Simulation summary

monoclinic C1 Ge9 (space group Cm) was studied in GGA-PBEsol, where its volume equals 20.2 Å³/atom.
Within GGA-PBE, 4H-SiC ((0001)-plane biaxial strain: +4.5%) is found to have a volume of 11.4 Å³/atom. In the lab, unstrained SiC (R3m) shows a volume of 10.35 Å³/atom (diffraction).
Within GGA-PBE, Sc3Zr2Co (space group P63/mmc) is found to have a volume of 20.9 Å³/atom.
Within DFT-LDA, hexagonal Hg1 Mg1 S2 (space group P6<sub>3</sub>mc) is found to have a volume of 23.8 Å³/atom.
W3Ti4MoSi8 (space group Pm) was studied in GGA-PBEsol, where its volume equals 14.2 Å³/atom.
Within PET-OMAD-S (machine-learned potential), monoclinic C7 Mo2 W5 (space group Cm) is found to have a volume of 10.3 Å³/atom.
CuPt-ordered Ga<sub>2</sub>PAs (uniaxial strain ε = -2% along [11-20]) was studied in GFN1-xTB (tight binding), where its volume equals 22.9 Å³/atom.
Within PET-OMAD-S (machine-learned potential), ZrGeSi2O8 (space group C2/m) (+2.4% biaxial strain in the (001) plane) is found to have a volume of 9.6 Å³/atom.